LuNiBC [P4/nmm], (001) surface, no spin by r²SCAN → E_vac − EF 3.4 eV
ordered Hf0.75Zr0.25N [P6_3/mmc] by PBEsol → net spin moment 0.0 Bohr magnetons per atom
chalcopyrite silver aluminum diselenide [I-42d] by G₀W₀@r2SCAN → calculated G₀W₀ gap 2.62 eV; vs experiment: band gap 2.55 eV
La4Ni3Ge [Pmm2] by r²SCAN → K0 59 GPa
ZnMn3Te4 (110) [P-43m] by r2SCAN+rVV10 (remark: perhaps lowered by a distortion) → surface formation energy 0.6 J/m²
NiCo3O8 [R-3m] by r2SCAN+U+rVV10 → barrier height for layer gliding 1.54 meV/Å^2, interlayer slip barrier (harder-to-shear interface if there are two) 1.54 meV/Å^2
NiIn15Sb8P8 [C2] by r2SCAN+rVV10 → volume per atom 29 Å3/atom
Ca2Al7 (10-14) [R-3m] by LDA → surface formation energy 1.0 J/m²
CuAlO(AsO4) [P21/c], (10-2) surface by r²SCAN → ionization potential (IP) 6.7 eV
BaAgInSn2 [I-4m2], (101) surface by r2SCAN+rVV10 → surface formation energy 0.7 J/m²
InGaTe [P2_1/m] by r2SCAN+rVV10 → K0 31 GPa
Sc3IrC4 [C2/m], (010) surface, slab: large by RPBE → E_ads(H) from RPBE -0.19 eV, E_ads(N) from RPBE -0.73 eV, RPBE adsorption energy difference E_ads(H) − E_ads(N) 0.54 eV